compound  space group  case  functional  remark  result  experiment
vanadium monoselenide  No. 194  biaxially strained by +2% in the (0001) plane, cell otherwise fixed  HSE06  not the ground state  computed VBM–CBM gap 1.39 eV  -
gallium selenide  No. 225  -  r2SCAN+D3(BJ)  -  computed VBM–CBM gap 0.00 eV  GaSe (phase not stated): band gap 2.05 eV (298 K)
Ga₃Al₃N₅P  No. 25  -1.5% [010] uniaxial strain, lateral dimensions fixed  PET-OMat-S (machine-learned potential)  -  energy relative to the unstrained structure 2.358 meV atom⁻¹; applied uniaxial stress (σ > 0 for tension) -4.090 GPa  -
beryllium diphosphide  No. 14  at 2.5 gigapascals  r²SCAN  doubtful  CBM effective mass 0.43 m_0  -
Cu₄Ag₃Sn₃  No. 156  -  MACE-MPA-0 (machine-learned potential)  -  formation energy 0.11 eV per atom  -
RbHgTlCl₆  No. 149  lattice parameters set to CsHgTlCl₆ values  PBEsol  -  Hill shear modulus 3.45 GPa; modulus of elasticity (Hill average) 9.34 GPa; elastic tensor component C11 21.97 GPa; elastic tensor component C12 14.13 GPa; elastic tensor component C13 5.59 GPa  -
Ti₃Co₂Si₃  No. 63  -  SCAN  -  average DOS within approximately ±0.4 eV of the Fermi level 0.734 states/eV per atom  -
ceria (CeO2)  Fm-3m  -  r²SCAN  -  incompressibility 192 GPa  bulk modulus 202 GPa (cubic fluorite, high-pressure powder XRD)
UPtPb  No. 189  -  BLYP+SOC  -  magnetization M 0.76 Bohr magnetons per atom  -
NbWRe2Te8  Pmm2  -  MS0  -  average DOS within approximately ±0.4 eV of the Fermi level 0.491 states/eV per atom  -
Na₂ScSbSe₄  No. 10  -  PBEsol  -  lowest zone-centre optic mode frequency (negative when imaginary) 63.03 cm-1  -
U₂RuGa₈  No. 123  uniaxial [001] strain of +0.8%  PBEsol  not the ground state  lattice parameter along the a axis 4.234 Å; cell length c 10.95 Å; ρ 9.596 g cm⁻³; nearest-neighbor distance averaged over all atoms 2.750 Å; shortest center-to-vertex distance in the U coordination polyhedron 2.931 Å; maximum distance from U to its first-shell neighbors 3.383 Å  unstrained U2RuGa8 (P4/mmm): a = 4.293, c = 11.059 Å (diffraction)
Sr₅Cd  No. 123  -  SevenNet-0 (machine-learned potential)  -  elastic tensor component C44 9.06 GPa; Hill-averaged Poisson ratio 0.273; vL (polycrystal) 2.818 km/s; polycrystalline transverse sound velocity 1.575 km/s; elastic Debye temperature θD 143.9 K  -
Cs₂Cu₂Cd₂Se₃S  No. 8  uniaxial [100] strain of +1.5%  SevenNet-l3i5 (machine-learned potential)  -  cell volume per atom 30.9 Å³/atom  -
BaAg₂SnSSe₃  No. 8  -  PBEsol  -  cell volume per atom 26.5 Å³/atom  -
C₂H₁₂Ga₂N₂  No. 14  at 1 gigapascals  HSE06+D3  -  cell volume per atom 8.9 Å³/atom  -